Ca2SmMgN3 (P4/mmm); DFT-r2SCAN; cell volume per atom 16.6 Å³/atom
CuAg (Pm-3m); DFT-r2SCAN; magnetic moment 0.00 μB/atom
La2SbTe2 (Ibam), (310)-oriented surface; r2SCAN+rVV10; γ_surf 0.62 J/m^2
InAlNbTe5 (P1); r2SCAN+rVV10; formation energy per atom -0.46 eV atom⁻¹
AlSi6 (Pmm2); DFT-r2SCAN; calculated density 2.35 g/cm3; energy above the convex hull of competing phases 25 meV per atom; atomization energy per atom 4.49 eV atom⁻¹; electronic DOS g(E_F) 0.07 per eV per atom
Mn2SiO4 (manganese orthosilicate) (R-3), (10-11)-oriented surface; DFT-r2SCAN; γ_surf 1.22 J/m^2
SrSnTa2O8 (C2/c), no spin; r2SCAN+rVV10; formation energy per atom -2.92 eV atom⁻¹
BaCoInO4 (P21/c); r2SCAN+U; cell volume per atom 13.2 Å³/atom
Cr2GaC (chromium gallium carbide) (P63/mmc); DFT-r2SCAN; calculated density 6.50 g/cm3; energy above the convex hull of competing phases -36 meV per atom; atomization energy per atom 4.46 eV atom⁻¹; electronic DOS g(E_F) 0.37 per eV per atom; vs measured: density = 6.81 g/cm³ (theoretical density from lattice parameters)
Pd13S2 (P-1); DFT-r2SCAN; formation energy per atom -0.10 eV atom⁻¹
Ni2BeAlAs (P3m1); DFT-r2SCAN; B_0 149 GPa
Bi2O3 (bismuth(III) oxide) (P212121); DFT-r2SCAN; B_0 57 GPa; vs measured: Bi2O3 (alpha, monoclinic, P21/c): bulk modulus = 85.4 GPa (powder, 300 K, high-pressure synchrotron XRD)
Zr3Ta2N4 (P63/mmc); DFT-PBEsol; shear modulus of elasticity 142.6 GPa; Young's modulus of elasticity 365 GPa
Fe7CoRh6 (R-3), (3-2-12)-oriented surface; DFT-r2SCAN; γ_surf 2.14 J/m^2
ThCr2Ge2 (I4/mmm), (112)-oriented surface; DFT-PBEsol; γ_surf 1.64 J/m^2
NaBiSn2Te4 (P4/mmm), (210) surface; r2SCAN+rVV10; γ_surf 0.36 J/m^2
CrRhSn2 (P-3m1); DFT-r2SCAN; maximum local magnetic moment 3.03 Bohr magnetons; magnetic polarization J 0.00 T; absolute value of the spin polarization at E_F 0.00 %
GeTcO4 (Pmn21), (010)-oriented surface; DFT-r2SCAN; γ_surf 1.24 J/m^2
BaCuGaP2 (P21/c); DFT-r2SCAN; magnetic moment 0.00 μB/atom
Cu2Ga2O5 (P63/mmc); the learned potential PET-MAD, at its own relaxed structure and not DFT's; V_0 (MLIP-relaxed structure) 10.75 Å³/atom; formation energy from a machine learning potential at its own optimized geometries -1.289 eV atom⁻¹; energy relative to competing phases from a machine-learning potential at its own optimized geometries 192 meV per atom
AgReO4 (silver perrhenate) (F-43m); DFT-r2SCAN; formation energy per atom -1.33 eV atom⁻¹; vs measured: AgReO4 (I41/a): formation enthalpy = -735.8 kJ/mol, or -1.271 eV/atom (evaluated thermochemical data)
Zr4AlSb5 (P21); r2SCAN+rVV10; magnetic moment 0.00 μB/atom
MgZnGaNbO6 (R3); DFT-PBEsol; formation energy per atom -2.27 eV atom⁻¹
ThZrNbSb (Cmcm); DFT-r2SCAN; calculated density 8.95 g/cm3; energy above the convex hull of competing phases 133 meV per atom; atomization energy per atom 5.61 eV atom⁻¹; electronic DOS g(E_F) 1.10 per eV per atom
Hf2O3(CO3) (P321); DFT-r2SCAN; B_0 96 GPa
Cu2SiO4 (I-42m); DFT-r2SCAN; formation energy per atom -1.62 eV atom⁻¹
Zn2SnSb2 (C2/m), (401)-oriented surface; r2SCAN+rVV10; γ_surf 0.59 J/m^2
TaCuAl (Cmcm), no spin; DFT-r2SCAN; formation energy per atom -0.33 eV atom⁻¹
Sr4CaTi4VN10 (P21/m); DFT-r2SCAN; cell volume per atom 14.1 Å³/atom
MgV3Si2O8 (Cmcm), (130) surface; r2SCAN+U; γ_surf 1.89 J/m^2
Cd2Zn5Fe2S10 (P21); r2SCAN+rVV10; cell volume per atom 20.9 Å³/atom
Ti2TaNb7Te16 (P-6m2); r2SCAN+rVV10 (remark: the magnetic order is undecided); maximum local magnetic moment 0.85 Bohr magnetons; magnetic polarization J 0.00 T; absolute value of the spin polarization at E_F 0.00 %; energy change from FM to the most stable non-FM ordering -1 meV per magnetic atom